Calculated properties

Calculations on Sn4AuNi in P4/mmm with HSE (remark: doubtful: it includes the strain energy of another functional's geometry) yield a ΔHf of -0.09 eV atom⁻¹. Calculations on Nb8CN3 in P-3m1 with optPBE-vdW yield an average DOS within approximately ±0.4 eV of the Fermi level of 0.438 states/eV per atom. With r²SCAN, we obtain for Al3CuCo3Ru in P4mm an average DOS within approximately ±0.4 eV of the Fermi level of 0.560 states/eV per atom, a spin polarization ratio near the Fermi energy of -38.64 % and a highest spin magnetic moment among all atomic sites of 2.002 μ_B. With HISS+SOC, we obtain for a sheet of Bi2OS2 in C2/m (2 layers) a calculated smallest direct gap of 2.271 eV and a reciprocal of the direction-averaged inverse hole effective mass of 1.489 m_e. As measured, Bi2OS2 (P4/nmm) has an optical gap of 0.99 eV (from a Tauc plot that assumes a direct transition, at an unstated temperature, by diffuse reflectance, on a powder). With PET-OMat-S (machine-learned potential), we obtain for In3NiCa3Ge2 in P-62m a ΔHf of -0.48 eV atom⁻¹. Calculations on rock salt TmAs with GGA-PBEsol yield an average DOS within approximately ±0.2 eV of the Fermi level of 4.785 states/eV per atom, a Fermi velocity averaged over the Fermi surface of 0.789 10⁵ m/s, a spin polarization ratio near the Fermi energy of -89.06 % and a highest spin magnetic moment among all atomic sites of 1.526 μ_B. Calculations on Ga3In2AlAs2Sb4 in C222 with HSE yield an average DOS within approximately ±0.4 eV of the Fermi level of 0.333 states/eV per atom. Calculations on HfSnS4 in Pmc21 with vdW-DF-cx yield a calculated smallest direct gap of 0.845 eV. With GGA-PBEsol, we obtain for Zr2Nb2Ru in R3m an average DOS within approximately ±0.4 eV of the Fermi level of 0.964 states/eV per atom and a mixing energy relative to Zr4Ru and Nb4Ru in the R-3m structure of 62.69 meV per atom. With r2SCAN+D3(BJ)-ATM, we obtain for ZnV4C2S in P-6m2 a volume of 11.4 Å³/atom. With HLE16, we obtain for the point defect V_{Cs} (q = 0) (next to 4 Cs, 3 Cu, 4 Rb and 3 Sb) in CuRb2Cs3Sb2 in R-3m (32-site supercell) a net magnetic moment of the simulation cell (spin only) of 0.999 μ_B and a highest spin magnetic moment among all atomic sites of 0.098 μ_B. Calculations on a freestanding sheet of Mn2GeI6 in P-31m (1L nanosheet) with rVV10 (remark: not the ground state) yield a ΔHf of -0.63 eV atom⁻¹. Calculations on the point defect Cu_{Fe} (site 2 of 2) in Ni15Fe4Mn in P4/mmm (25% Cu doping) with WC yield an average DOS within approximately ±0.4 eV of the Fermi level of 0.877 states/eV per atom, a spin polarization ratio near the Fermi energy of -45.05 %, a net magnetic moment of the simulation cell (spin only) of 21.03 μ_B and a highest spin magnetic moment among all atomic sites of 3.201 μ_B. With HSE, we obtain for the (100) Al2AuBaGe surface in I4mm (film 6.6 angstroms in thickness) (remark: doubtful: it includes the strain energy of another functional's geometry) a surface formation energy of 0.88 J/m^2. Calculations on the point defect Vac_{O} (q = 0) (site 5 of 5) in NiSe2V2O10 in P-1 (30-site supercell) with DSH yield a calculated energy separation between the highest filled and lowest empty states of 3.510 eV, a net magnetic moment of the simulation cell (spin only) of 6 μ_B and a highest spin magnetic moment among all atomic sites of 1.835 μ_B. With HSE, we obtain for the point defect Zn_{In} in In2Ag2Se3Te in C2 (substituted fraction x = 1/8) a substitutional energy of 0.89 eV. With MACE-MPA-0 (machine-learned potential), we obtain for Cu8AuNi2 in C2/m a VRH shear modulus G of 52.93 GPa, a Young's modulus (Voigt–Reuss–Hill average) of 141.5 GPa, a νH of 0.336, a polycrystalline longitudinal sound velocity of 4.623 km s⁻¹, a vt (polycrystal) of 2.296 km s⁻¹ and a Debye characteristic temperature from elastic data of 331.7 K. With HSE, we obtain for MnCuSrSe3 in Cmcm a calculated band gap of 0.00 eV. Calculations on Co2LaSiP in I4mm with GGA-PBEsol yield an a of 3.931 angstrom and a unit cell dimension c of 9.826 angstrom. With MS1, we obtain for the (100) IrMg2Si2 surface in P4/mbm (film 15.5 angstroms in thickness) a workfunction of 4.11 eV. With r²SCAN, we obtain for the point defect V_{Ce} (q = 0) in Ni2CeP2 in I4/mmm (25-site supercell) (remark: doubtful: the average over energy may be far from the value at the Fermi level itself, and can even change the other way) an average DOS within approximately ±0.4 eV of the Fermi level of 1.103 states/eV per atom. With r²SCAN, we obtain for Ti5Se4 in I4/m a volume of 18.2 Å³/atom. With BEEF-vdW, we obtain for the point defect Pb_{Ca} in TlCa3N in Pm-3m (substituted fraction x = 1/24) (remark: doubtful) a substitutional energy of 1.10 eV. With vdW-DF3-opt1, we obtain for Rh2KP2 in I4/mmm an average DOS within approximately ±0.2 eV of the Fermi level of 0.318 states/eV per atom.